DFT results

Formula, Space group, Case, Method, Remark, Result, experiment
orthorhombic Cd2O4SnZn, Imm2, -, HSE06 hybrid DFT, -, calculated Eg (direct) 1.906 eV, -
Ge2Si11C, Imm2, -, GFN1-xTB (tight binding), -, calculated Eg (direct) 0.244 eV, -
trigonal Al5As4GaSb2, P3m1, -, HSEsol, -, calculated Eg (direct) 0.543 eV, -
In2HfCl6, P-3m1, -, DD-RSH-CAM, -, calculated Eg (direct) 4.874 eV, -
triclinic C18H22Al2O4Se2, P-1, at a pressure of 3 GPa, HSE06+D3, -, calculated Eg (direct) 4.590 eV, -
Sb7AlN4P4, P3m1, -, HSE12s, doubtful: the gap is so narrow that the bands may be crossed or inverted, calculated Eg (direct) 0.367 eV, -
rhombohedral AgCa2Cl6Li, R3, at a pressure of 1.5 GPa, vdW-DF, -, calculated Eg (direct) 3.999 eV, -
tetragonal Ba2Br2FH, P-4m2, -, r²SCANh, -, calculated Eg (direct) 4.947 eV, -
inverse perovskite OSnSr3, -, -, mBJ, doubtful: the gap is so narrow that the bands may be crossed or inverted, calculated Eg (direct) 0.126 eV, -
LaSn2BiO6, R-3, +0.5% uniaxial strain along [11-20], HSE06@PBE, -, calculated Eg (direct) 2.383 eV, -
monoclinic ordered CuInSi0.5Ge0.5Se4, C2, -, mBJ, -, calculated Eg (direct) 1.445 eV, -
triclinic C14H16Cl2N2O6, P-1, at a pressure of 1.5 GPa, evGW@r²SCAN, -, calculated Eg (direct) 4.571 eV, -
monoclinic GaN6Sc5, C2/m, "(001) biaxial strain, ε = +3%", MS1, -, calculated Eg (direct) 1.688 eV, -
C10H10AuN2Se8, P-1, -, HSE06+D3(BJ), -, calculated Eg (direct) 0.223 eV, -
PO2, Im-3, -, HSE06+D3(BJ), -, calculated Eg (direct) 4.977 eV; 50th-percentile optical transition energy 9.936 eV, -
tetragonal AuBr4Cl2Cs2Cu, I4/mmm, "-3% [100] uniaxial strain, lateral dimensions fixed", HSE06 hybrid DFT, -, calculated Eg (direct) 1.224 eV; E(ε) − E(0) 2.268 meV/atom; uniaxial tensile stress (negative in compression) -0.662 GPa, -
orthorhombic AuS3SnY, Cmcm, "(001) biaxial strain, ε = +0.75%", HSE06 hybrid DFT, -, calculated Eg (direct) 1.541 eV, -
orthorhombic BeSiN2, Pna21, -1% biaxial strain in the (010) plane, DFT (PBEsol), -, calculated Eg (direct) 5.118 eV, -
alpha-nitrogen, Pa-3, at a pressure of 0.5 GPa, r²SCAN+D3(BJ), "doubtful: the pseudopotential, basis or grid may have caused an error", calculated Eg (direct) 7.613 eV, "N2 (Pa-3): optical gap = 8.5 eV (film, 6 K, VUV absorption)"
chalcopyrite copper indium sulfide, -, "ε_[100] = +3%, uniaxial", HSE06 hybrid DFT, -, calculated Eg (direct) 1.160 eV, "unstrained CuInS2 (chalcopyrite, I-42d): band gap = 1.5 eV"
dry ice (carbon dioxide), -, -, DFT-LDA, -, calculated Eg (direct) 6.817 eV, -
Si5Ge4Sn, Imm2, +2.4% uniaxial strain along [001], GFN1-xTB (tight binding), -, calculated Eg (direct) 0.208 eV, -
Ga4BPAs4, Imm2, -, PBE0, -, calculated Eg (direct) 1.652 eV, -
Rb2KAg3Sb2, R-3m, -1% biaxial strain in the (10-10) plane, r2SCAN meta-GGA, -, calculated Eg (direct) 1.608 eV, -